First-principles data

According to PET-MAD-S 1.6 (machine-learned potential), monoclinic Pb3Sn2HgSe6 (space group C2/m) has a volume per atom of 28 Å3/atom.
According to MS1, orthorhombic TaIrSi (space group Pnma) has a volume per atom of 15 Å3/atom. When it is measured, the volume is 14.64 Å³/atom (diffraction).
According to DFT (r2SCAN), tetragonal La2CuAu3Sn4 (space group P-4m2) (biaxially strained by +1.6% in the (110) plane, cell otherwise fixed) has a theoretical bandgap of 0.0 eV.
According to hybrid DFT (HSE06), monoclinic Ag2CdGeS3Te (space group Pm) has a volume per atom of 25 Å3/atom.